{"formula": "MgSn₄Te₅", "sg": "I4/m, No. 87", "xc": "DFT-r2SCAN", "lattice constant a [Å]": 9.950, "length of lattice vector c [Å]": 6.325, "density [g cm⁻³]": 6.031, "⟨dNN⟩ [Å]": 3.065, "average bond length from Mg to its 6 closest atoms [Å]": 3.058}
{"formula": "Ga3N2P", "sg": "Imm2", "case": "Te substituting for P, 1 in 5", "xc": "DFT-r2SCAN", "lattice constant a [Å]": 3.434, "lattice parameter b [Å]": 10.38, "length of lattice vector c [Å]": 4.823, "average of the 4 shortest interatomic distances from the doping site [Å]": 2.565, "ΔV_atom/V_atom [%]": 2.948}
{"formula": "zircon-type LuVO4", "sg": "I41/amd", "case": "Sc substituting for Lu, 1 in 8", "xc": "DFT-r2SCAN", "lattice constant a [Å]": 6.988, "length of lattice vector c [Å]": 6.203, "average of the 8 shortest interatomic distances from the doping site [Å]": 2.270, "ΔV_atom/V_atom [%]": -1.007}
{"formula": "La₂Pd₃Si₃", "sg": "Pmmn, No. 59", "case": "substitutional Ag impurity at the Pd site (Ag_Pd) (site 1 of 3), on 1 of 12 sublattice sites", "xc": "DFT-r2SCAN", "lattice constant a [Å]": 4.279, "lattice parameter b [Å]": 4.283, "length of lattice vector c [Å]": 17.38, "average of the 4 shortest interatomic distances from the doping site [Å]": 2.572, "ΔV_atom/V_atom [%]": 0.565}
{"formula": "CaLa₂Zn₃", "sg": "P4/mmm, No. 123", "case": "substitutional Cd impurity at the Zn site (Cd_Zn) (next to 4 Ca and 4 La), on 1 of 12 sublattice sites", "xc": "DFT-r2SCAN", "lattice constant a [Å]": 3.740, "length of lattice vector c [Å]": 11.20, "average of the 8 shortest interatomic distances from the doping site [Å]": 3.314, "ΔV_atom/V_atom [%]": 0.620}
{"formula": "MoRh2Cu", "sg": "I4/mmm", "xc": "DFT-r2SCAN", "lattice constant a [Å]": 3.871, "length of lattice vector c [Å]": 7.291}
{"formula": "LiMgPdSn", "sg": "F-43m, No. 216", "experimental value": "a = 6.42 Å (diffraction)", "xc": "DFT-r2SCAN", "lattice constant a [Å]": 6.457}
{"formula": "CoPt₃", "sg": "P-6m2, No. 187", "xc": "DFT-PBEsol", "lattice constant a [Å]": 2.713, "length of lattice vector c [Å]": 8.899}
{"formula": "zinc-blende gallium antimonide", "sg": "F-43m, No. 216", "case": "substitutional Ru impurity at the Ga site (Ru_Ga), on 1 of 16 sublattice sites", "xc": "DFT-r2SCAN", "lattice constant a [Å]": 6.124, "average of the 4 shortest interatomic distances from the doping site [Å]": 2.552, "ΔV_atom/V_atom [%]": -0.492}
{"formula": "LaAlGe", "sg": "P-6m2", "xc": "DFT-PBEsol", "lattice constant a [Å]": 4.285, "length of lattice vector c [Å]": 4.302}
{"formula": "In₄Al₃Sb₇", "sg": "Cm, No. 8", "case": "substitutional Sn impurity at the Sb site (Sn_Sb) (site 5 of 7), on 1 of 21 sublattice sites", "xc": "DFT-r2SCAN", "lattice constant a [Å]": 19.73, "lattice parameter b [Å]": 4.505, "length of lattice vector c [Å]": 11.06, "average of the 4 shortest interatomic distances from the doping site [Å]": 2.764, "ΔV_atom/V_atom [%]": -0.015}
{"formula": "Nb2PtSi2", "sg": "P4/mbm", "xc": "DFT-r2SCAN", "lattice constant a [Å]": 6.357, "length of lattice vector c [Å]": 3.741}